Substitutional Li on the Si site (Li(Si)) (next to 4 C) in SiC (space group Amm2, no. 38) (ε_biaxial = +3%, strain plane (001) in the ordered-cell basis, doping level 1/16) was studied in revPBE, where its calculated widest gap near the Fermi level equals 0.710 eV and its calculated gap between filled and empty levels equals 0.000 eV. In the lab, undoped SiC (4H polytype, P63mc) shows a band gap of 3.26 eV.